First-principles data

compound	symmetry	system	theory	remark	result	experiment
Ca3 Hf1 O9 Sc2	P-3m1	cell parameters taken from Ba3Sc2HfO9	r²SCAN	-	mean NN distance 2.189 Å; average of the 12 shortest interatomic distances from the Ca site 2.940 Å	-
Au5 Mn1	Pmmn	+2.4% equibiaxial strain in (100), other strain components zero	SevenNet-0 (machine-learned potential)	-	ΔE vs. the undeformed cell 13.87 meV/atom; average of the two in-plane principal stresses (tension taken as positive) 4.981 GPa	-
BaCaAsH	P63mc	on the lattice of BaCaPH	HSE06	-	computed minimum vertical band gap 2.432 eV	-
Co1 Ni1 Sc2 Zn2	C2/m	-	TPSS	doubtful: it includes the strain energy of another functional's geometry	energy per atom referenced to the Pmma atomic arrangement -5.903 meV/atom	-
Ba2 O5 Y2	P4/mmm	-	PBEsol	-	electron effective mass 0.69 m_0	-
Br5 Cl1 Cr1 Cs2	I4mm	under biaxial strain of +2.4% in the (001) plane	PBEsol	-	near-Fermi-level density of states (DOS, window half-width ≈ 0.2 eV) 1.121 states/eV per atom; spin polarization near the Fermi level 71.90 %; maximum atom-resolved spin moment 2.075 μB; ΔE vs. the undeformed cell 1.321 meV/atom; average of the two in-plane principal stresses (tension taken as positive) 0.212 GPa	-
Ag1 Al1 Se2	P-4m2	under biaxial strain of -1.5% in the (001) plane	HSE06	-	computed E_gap 1.9 eV	unstrained Ag1 Al1 Se2 (I-42d): band gap = 2.7 eV (powder, diffuse reflectance)
Rb2 S4 Sn2 Sr1	C2/m	-	r²SCAN	-	electron effective mass 0.42 m_0	-